| Compound | Symmetry | System | experiment | Method | Remark | Result |
|---|---|---|---|---|---|---|
| β-Co | - | moments aligned in the same direction | Co (cubic, Fm-3m): density 8.79 g/cm³ (X-ray); Co (fcc, Fm-3m): a = 3.544 Å (high-temperature phase) | PBEsol | - | unit cell dimension a 3.460 Å; density ρ 9.448 g/cm3; average distance from each atom to its closest neighbor 2.447 Å |
| C3S8 | P-1 | - | a = 4.42, b = 9.136, c = 11.762 Å (X-ray diffraction, on the paper's own axes) | r2SCAN+D3(BJ) | - | unit cell dimension a 4.342 Å; unit-cell parameter b 9.111 Å; c-axis lattice parameter 11.74 Å; density ρ 2.154 g/cm3; average distance from each atom to its closest neighbor 1.744 Å; shortest bond length from S to its first coordination sphere 1.646 Å |
| C2H5N7O4 | P21/c | P = 0.5 GPa | - | r2SCAN+D3(BJ) | - | unit cell dimension a 7.739 Å; unit-cell parameter b 9.792 Å; c-axis lattice parameter 8.498 Å; density ρ 1.971 g/cm3; average distance from each atom to its closest neighbor 1.179 Å; shortest bond length from N to its first coordination sphere 1.023 Å |
| InAlAs2 | P3m1 | - | - | HSE06 | - | unit cell dimension a 4.151 Å; c-axis lattice parameter 6.838 Å; density ρ 4.746 g/cm3; average distance from each atom to its closest neighbor 2.504 Å |
| La2PdAs2 | P63/mmc | P = 1 GPa | - | r2SCAN | - | unit cell dimension a 4.385 Å; c-axis lattice parameter 15.07 Å; density ρ 7.066 g/cm3; average distance from each atom to its closest neighbor 2.869 Å; shortest bond length from Pd to its first coordination sphere 2.532 Å; maximum distance from Pd to its first-shell neighbors 2.532 Å |
| Fe4PtNi5 | C2/m | - | - | PBEsol | - | unit cell dimension a 12.87 Å; unit-cell parameter b 3.532 Å; c-axis lattice parameter 5.050 Å; density ρ 10.49 g/cm3; average distance from each atom to its closest neighbor 2.455 Å; ∠(a, c) of the conventional cell 101.0 ° |
| BaMgBi2 | I4/mmm | - | - | PBEsol | - | unit cell dimension a 4.649 Å; c-axis lattice parameter 24.51 Å; density ρ 7.269 g/cm3; average distance from each atom to its closest neighbor 3.209 Å |
| RuIrNi3Al5 | P4mm | +3% (001) biaxial strain | - | r2SCAN | - | unit cell dimension a 3.030 Å; c-axis lattice parameter 13.92 Å; density ρ 7.851 g/cm3; average distance from each atom to its closest neighbor 2.533 Å; shortest bond length from Ni to its first coordination sphere 2.503 Å; maximum distance from Ni to its first-shell neighbors 3.030 Å |
| Sr4Au3Sb | I4/mmm | +1% (001) biaxial strain | - | r2SCAN | - | unit cell dimension a 5.555 Å; c-axis lattice parameter 15.31 Å; density ρ 7.471 g/cm3; average distance from each atom to its closest neighbor 3.326 Å; shortest bond length from Sb to its first coordination sphere 3.397 Å; maximum distance from Sb to its first-shell neighbors 3.397 Å |
| Al6Si5 | R-3c | +2% [0001] uniaxial strain | - | HSE06 | - | unit cell dimension a 11.22 Å; c-axis lattice parameter 11.69 Å; density ρ 2.364 g/cm3; average distance from each atom to its closest neighbor 2.466 Å; shortest bond length from Si to its first coordination sphere 2.384 Å; maximum distance from Si to its first-shell neighbors 2.609 Å |
| LaSnHfAs3 | P21/m | - | - | PBEsol | - | unit cell dimension a 7.870 Å; unit-cell parameter b 4.001 Å; c-axis lattice parameter 9.038 Å; density ρ 7.979 g/cm3; average distance from each atom to its closest neighbor 2.724 Å; ∠(a, c) of the conventional cell 104.9 ° |
| Hf2PdN | Cmcm | - | - | r2SCAN | - | unit cell dimension a 3.177 Å; unit-cell parameter b 16.70 Å; c-axis lattice parameter 4.503 Å; density ρ 13.27 g/cm3; average distance from each atom to its closest neighbor 2.356 Å; shortest bond length from Pd to its first coordination sphere 2.712 Å |
| Y2V2O7 | Fd-3m | +1.5% biaxial strain in the (111) plane | unstrained Y2V2O7 (Fd-3m): a = 10.014 Å (X-ray diffraction) | r2SCAN | - | unit cell dimension a 10.07 Å; density ρ 5.103 g/cm3; average distance from each atom to its closest neighbor 2.004 Å; shortest bond length from Y to its first coordination sphere 2.179 Å; maximum distance from Y to its first-shell neighbors 2.181 Å; out-of-plane strain ε_⊥ for the (111) orientation -1.072 % |
| Ir5CuAl4 | P4/mmm | -1.5% biaxial strain in the (001) plane | - | r2SCAN | - | unit cell dimension a 2.942 Å; c-axis lattice parameter 15.14 Å; density ρ 14.35 g/cm3; average distance from each atom to its closest neighbor 2.543 Å; shortest bond length from Cu to its first coordination sphere 2.599 Å; maximum distance from Cu to its first-shell neighbors 2.965 Å |
| NbCo4Al5 | P4/mmm | - | - | PBEsol | - | unit cell dimension a 2.832 Å; c-axis lattice parameter 15.36 Å; density ρ 6.250 g/cm3; average distance from each atom to its closest neighbor 2.487 Å |
| In2AlGaSe6 | R3m | -1.5% uniaxial strain along [11-20] | - | r2SCAN+D3(BJ) | - | unit cell dimension a 3.916 Å; c-axis lattice parameter 57.53 Å; density ρ 5.269 g/cm3; average distance from each atom to its closest neighbor 2.482 Å; shortest bond length from Ga to its first coordination sphere 2.340 Å; maximum distance from Ga to its first-shell neighbors 2.491 Å |
| Sn2S3Se | P3m1 | - | - | r2SCAN+D3(BJ) | - | unit cell dimension a 3.701 Å; c-axis lattice parameter 24.08 Å; density ρ 4.798 g/cm3; average distance from each atom to its closest neighbor 2.597 Å; shortest bond length from S to its first coordination sphere 2.580 Å; maximum distance from S to its first-shell neighbors 2.585 Å |
| SnSiGeO6 | P1 | +2.4% (010) biaxial strain | - | r2SCAN | - | unit cell dimension a 4.995 Å; unit-cell parameter b 5.125 Å; c-axis lattice parameter 5.894 Å; density ρ 3.956 g/cm3; average distance from each atom to its closest neighbor 1.700 Å; shortest bond length from Si to its first coordination sphere 1.619 Å |
| C10H18 | P21/c | P = 0.5 GPa | C10H18 (P21/c): a = 5.264 Å (100 K, synchrotron powder X-ray diffraction, on the paper's own axes) | HSE06+D3 | - | unit cell dimension a 5.120 Å; unit-cell parameter b 10.21 Å; c-axis lattice parameter 9.087 Å; density ρ 1.155 g/cm3; average distance from each atom to its closest neighbor 1.095 Å; shortest bond length from H to its first coordination sphere 1.091 Å |
| Mo7Co6 | R-3m | - | - | r2SCAN | - | unit cell dimension a 4.763 Å; c-axis lattice parameter 25.60 Å; density ρ 10.15 g/cm3; average distance from each atom to its closest neighbor 2.461 Å; shortest bond length from Co to its first coordination sphere 2.334 Å; maximum distance from Co to its first-shell neighbors 2.898 Å |
| CuAlTe2 | Fdd2 | - | CuAlTe2 (chalcopyrite, I-42d): density 5.5 g/cm³ | HSE06 | - | unit cell dimension a 8.583 Å; unit-cell parameter b 8.587 Å; c-axis lattice parameter 12.00 Å; density ρ 5.191 g/cm3; average distance from each atom to its closest neighbor 2.612 Å |
| NaLi5O6 | R32 | - | - | r2SCAN | - | unit cell dimension a 5.619 Å; c-axis lattice parameter 11.90 Å; density ρ 2.354 g/cm3; average distance from each atom to its closest neighbor 1.783 Å |
| Ni2Cu | P2/m | - | - | PBEsol | - | unit cell dimension a 4.289 Å; unit-cell parameter b 2.464 Å; c-axis lattice parameter 6.051 Å; density ρ 9.398 g/cm3; average distance from each atom to its closest neighbor 2.446 Å; ∠(a, c) of the conventional cell 90.24 ° |
| C6H12N4O8Sn | P-1 | - | - | rVV10 | doubtful | unit cell dimension a 7.000 Å |
| MgSiO3 post-perovskite | - | P = 1.5 GPa | MgSiO3 (enstatite, Pbca) at ambient pressure: density 3.194 g/cm³ (298 K, X-ray diffraction) | HSE06 | - | unit cell dimension a 2.674 Å; unit-cell parameter b 9.056 Å; c-axis lattice parameter 6.628 Å; density ρ 4.154 g/cm3; average distance from each atom to its closest neighbor 1.837 Å; shortest bond length from O to its first coordination sphere 1.783 Å |
| Pb3Cd2S3Te2 | R3m | - | - | HSE06 | - | unit cell dimension a 4.241 Å; c-axis lattice parameter 51.78 Å; density ρ 7.397 g/cm3; average distance from each atom to its closest neighbor 2.938 Å; shortest bond length from Te to its first coordination sphere 2.999 Å; maximum distance from Te to its first-shell neighbors 3.214 Å |
| anti-La2O3-type Mg3N2 | - | +3% (11-20) biaxial strain | unstrained Mg3N2 (cubic, Ia-3): density 2.71 g/cm³ (298 K) | HSE06 | - | unit cell dimension a 3.474 Å; c-axis lattice parameter 5.814 Å; density ρ 2.829 g/cm3; average distance from each atom to its closest neighbor 2.126 Å; shortest bond length from Mg to its first coordination sphere 2.058 Å; maximum distance from Mg to its first-shell neighbors 2.515 Å |
| Pb4HgSe5 | I4/mmm | - | - | r2SCAN | - | unit cell dimension a 4.348 Å; c-axis lattice parameter 30.22 Å; density ρ 8.281 g/cm3; average distance from each atom to its closest neighbor 2.906 Å |
| bromoform (CHBr3) | P63 | - | - | HSE06+D3 | - | unit cell dimension a 6.460 Å; c-axis lattice parameter 7.355 Å; density ρ 3.157 g/cm3; average distance from each atom to its closest neighbor 1.586 Å; shortest bond length from H to its first coordination sphere 1.084 Å; maximum distance from H to its first-shell neighbors 1.084 Å |
| V2FeGa | Ama2 | - | - | r2SCAN | - | unit cell dimension a 4.584 Å; unit-cell parameter b 6.604 Å; c-axis lattice parameter 6.541 Å; density ρ 7.629 g/cm3; average distance from each atom to its closest neighbor 2.353 Å |
| C42H24N16O2 | P-1 | - | a = 7.001, b = 11.197, c = 11.545 Å (single crystal, 200 K, single-crystal X-ray diffraction, on the paper's own axes) | r2SCAN+D3(BJ) | - | unit cell dimension a 6.978 Å; unit-cell parameter b 11.19 Å; c-axis lattice parameter 11.33 Å; density ρ 1.482 g/cm3; average distance from each atom to its closest neighbor 1.145 Å |
| NaLi3O4 | P-1 | 44% unlike-species pairs, P-1 ordering | - | PBEsol | - | unit cell dimension a 4.367 Å; unit-cell parameter b 6.121 Å; c-axis lattice parameter 6.884 Å |